First-principles data

Q: What does DFT (PBEsol) give for HCoO2 (space group Cmcm)?
A: The V/N is 7.5 Å³/atom.
Measurements on HCoO2 (P63/mmc) find a volume of 7.77 Å³/atom (diffraction).

Q: What does DFT (LDA) give for NbRe5 (space group Cmmm)?
A: The V/N is 14.9 Å³/atom.

Q: What does DFT (LDA) give for SnSi2CGe2 (space group #156) (external pressure of 8 GPa)?
A: The V/N is 16.0 Å³/atom.

Q: What does PET-OMat-S (machine-learned potential) give for intermetallic Ru5Ni3 (space group #25) (-2.4% (001) biaxial strain)?
A: The V/N is 12.4 Å³/atom.

Q: What does rigid-ion Morse (force field) give for BST50 (BaSrTi2O6) (space group #225) (-0.8% strain applied along the [001] axis)?
A: The V/N is 12.4 Å³/atom.

Q: What does DFT (PBE) give for ScInN2 (scandium indium nitride) (space group #166)?
A: The V/N is 12.3 Å³/atom.

Task: estimate the MACE-MPA-0 (machine-learned potential) result for intermetallic LaAl6 (space group #125).
Answer: V/N 20.4 Å³/atom

Q: What does DFT (LDA) give for 4H-SiC (space group P63mc) (+0.75% biaxial strain in the (0001) plane)?
A: The V/N is 10.3 Å³/atom.
Measurements on unstrained SiC (R3m) find a volume of 10.33 Å³/atom (diffraction).

Task: estimate the PET-OMAD-S (machine-learned potential) result for W2MoN3 (tungsten molybdenum nitride) (space group #44) (ordered Imm2 structure with 50% unlike-atom pairs).
Answer: V/N 10.0 Å³/atom

Task: estimate the DFT (PBEsol) result for Li3AgH4 (lithium silver hydride) (space group #166).
Answer: V/N 8.6 Å³/atom

Q: What does DFT (PBE) give for HfTi4CN4 (space group #160)?
A: The V/N is 10.2 Å³/atom.

Task: estimate the PET-OMat-S (machine-learned potential) result for intermetallic TaWMo (space group #107).
Answer: V/N 16.6 Å³/atom

Task: estimate the DFT (PBE) result for CuZnInSb2 (copper zinc indium antimonide) (space group #47) (external pressure of 3 GPa).
Answer: V/N 22.5 Å³/atom

Q: What does DFT (r2SCAN) give for ZrTaMoSi6 (zirconium tantalum molybdenum silicide) (space group #3)?
A: The V/N is 14.7 Å³/atom.

Q: What does DFT (PBE) give for Tm2Ni3Ge5 (thulium nickel germanide) (space group #72)?
A: The V/N is 16.4 Å³/atom.

Task: estimate the DFT (PBE) result for ZrHf3Si4 (zirconium hafnium silicide) (space group #6) (+2.4% (001) biaxial strain).
Answer: V/N 17.9 Å³/atom

Task: estimate the SevenNet-l3i5 (machine-learned potential) result for Pb2ScNbO6 (space group Pmm2).
Answer: V/N 14.4 Å³/atom

Q: What does DFT (r2SCAN) give for Ba3ZrNb2O9 (barium zirconium niobium oxide) (space group #123)?
A: The V/N is 14.1 Å³/atom.

Task: estimate the GFN1-xTB (tight binding) result for cubic diamond (carbon) (-1% strain applied along the [110] axis).
Answer: V/N 5.5 Å³/atom
When unstrained C (Fd-3m) is measured, the volume is 5.67 Å³/atom (323 K, diffraction).

Q: What does SevenNet-l3i5 (machine-learned potential) give for LaNdO3 (space group P3m1) (-1.6% biaxial strain in the (0001) plane)?
A: The V/N is 15.9 Å³/atom.

Q: What does PET-OMAD-S (machine-learned potential) give for Mg5ZnO6 (magnesium zinc oxide) (space group #12) (-2.4% (001) biaxial strain)?
A: The V/N is 9.2 Å³/atom.

Q: What does DFT (LDA) give for alpha-GeTe (space group R3m) (at 6 GPa)?
A: The V/N is 24.0 Å³/atom.
Experiment gives GeTe (Fm-3m) at ambient pressure a volume of 27.16 Å³/atom (diffraction).

Task: estimate the CHGNet 0.3.0 (machine-learned potential) result for tantala (Ta2O5) (space group #59) (+1.5% (010) biaxial strain).
Answer: V/N 14.4 Å³/atom
Experimentally, unstrained Ta2O5 (Pmmm) has a volume of 12.73 Å³/atom (diffraction).

Task: estimate the PET-MAD-S 1.6 (machine-learned potential) result for ZrWMo4N6 (space group P3m1) (+1.2% uniaxial strain along [1-100]).
Answer: V/N 10.4 Å³/atom

Task: estimate the DFT (PBEsol) result for Ni2Pd2GeSi3 (space group #6) (-0.75% (010) biaxial strain).
Answer: V/N 13.5 Å³/atom

Q: What does rigid-ion Morse (force field) give for TiSi2O6 (space group C222) (P2 order with 67% unlike pairs)?
A: The V/N is 15.5 Å³/atom.

Q: What does PET-OMAD-S (machine-learned potential) give for InGa3Al2As6 (space group P3m1)?
A: The V/N is 23.7 Å³/atom.

Q: What does rigid-ion Morse (force field) give for rutile GeO2 (space group P42/mnm) (-1% biaxial strain in the (001) plane)?
A: The V/N is 9.3 Å³/atom.
Experiment gives unstrained GeO2 (P42/mnm) a volume of 9.21 Å³/atom (diffraction).

Task: estimate the PET-OMAD-S (machine-learned potential) result for B2 potassium chloride (space group #221).
Answer: V/N 26.1 Å³/atom
Measurements on KCl (Fm-3m) find a volume of 30.94 Å³/atom (diffraction).

Q: What does DFT (PBEsol) give for ZrPtSi (zirconium platinum silicide) (space group #93) (+0.5% strain applied along the [100] axis)?
A: The V/N is 19.0 Å³/atom.
Experiment gives unstrained ZrPtSi (Pnma) a volume of 16.17 Å³/atom (295 K, diffraction).

Task: estimate the DFT (PBEsol) result for Ni2Ir2SiGe3 (space group #6) (+1% (001) biaxial strain).
Answer: V/N 14.1 Å³/atom

Q: What does DFT (PBEsol) give for CoPdNi6 (space group P4/mmm)?
A: The V/N is 11.0 Å³/atom.